Calculated properties

When ordered Ge0.5Si0.5O2 (#82) (+1.5% equibiaxial strain in (001)) is calculated with HSE06@PBE, the calculated energy band gap is 6.49 eV. We ran GFN1-xTB (tight binding) on GeSi13 (#160) (+3.6% equibiaxial strain in (0001)) and found that its calculated energy band gap is 0.20 eV. We ran rev-vdW-DF2 on AlInSeTe (#156) and found that its calculated energy band gap is 0.34 eV. When AuMnSb (gold manganese antimonide) (#129) is calculated with LDA, the calculated energy band gap is 0.00 eV. When SnPb3Si (tin lead silicide) (#160) is calculated with LDA, the calculated energy band gap is 0.00 eV. When antifluorite rubidium selenide (external pressure of 2 GPa) is calculated with WC, the calculated energy band gap is 1.99 eV. When ilmenite-type lithium niobate (#148) (external pressure of 4 GPa) is calculated with HSE06@PBE, the calculated energy band gap is 5.83 eV. Experiment gives LiNbO3 (R3c) at ambient pressure a band gap of 4.0 eV (approximate). When Zn2HfSnO6 (R3) (+1.6% biaxial strain in the (11-20) plane, other dimensions held) is calculated with PBE0@PBE, the calculated energy band gap is 5.07 eV. When Ca2ZrSnO6 (Fm-3m) is calculated with rSCAN, the calculated energy band gap is 4.53 eV. When a 2D form of ordered Cd0.5Hg0.5Br2 is calculated with HSE06@PBE, the calculated energy band gap is 3.26 eV. We ran AM05 on HfSnPtSe6 (P3m1) (on the lattice of HfTiPtSe6) and found that its calculated energy band gap is 0.00 eV. When ScIn4GaN6 (scandium indium gallium nitride) (#12) (biaxially strained by -2.4% in the (001) plane, cell otherwise fixed) is calculated with PBEsol, the calculated energy band gap is 0.85 eV. We ran PBE on SnGe3HfSiN8 (#6) and found that its calculated energy band gap is 1.44 eV. We ran GW (G₀W₀@LDA) on RbBr (Fm-3m) (on the lattice of RbI) and found that its calculated energy band gap is 6.36 eV. Experiment gives unstrained RbBr (rocksalt, Fm-3m) a band gap of 7.4 eV. We ran r2SCAN+rVV10 on ordered MoSe1.5Te0.5 (#156) and found that its calculated energy band gap is 0.78 eV. Experimentally, MoSe1.5Te0.5 (alloy, P63/mmc) has an optical gap of 1.42 eV (1 layer, photoluminescence peak). When YScTa2O8 (yttrium scandium tantalum oxide) (#82) is calculated with PBE, the calculated energy band gap is 3.84 eV.